{"compound": "hexagonal CsBa2AsBr2", "space_group": "No. 187", "system": "+1.5% (0001) biaxial strain", "method": "DFT-PBE", "atomic volume [Å^3/atom]": 43.1}
{"compound": "Ba3Sr", "space_group": "P63/mmc", "method": "PBE+D3", "atomic volume [Å^3/atom]": 61.9}
{"compound": "Ba3MgNb2O9", "space_group": "P-3m1", "system": "-2.4% uniaxial strain along [0001]", "method": "SevenNet-l3i5 (machine-learned potential)", "atomic volume [Å^3/atom]": 14.1, "measured": "unstrained Ba3MgNb2O9 (P-3m1): volume = 13.64 Å³/atom (diffraction)"}
{"compound": "monoclinic TiMo7", "space_group": "No. 12", "method": "EAM (force field)", "atomic volume [Å^3/atom]": 15.8}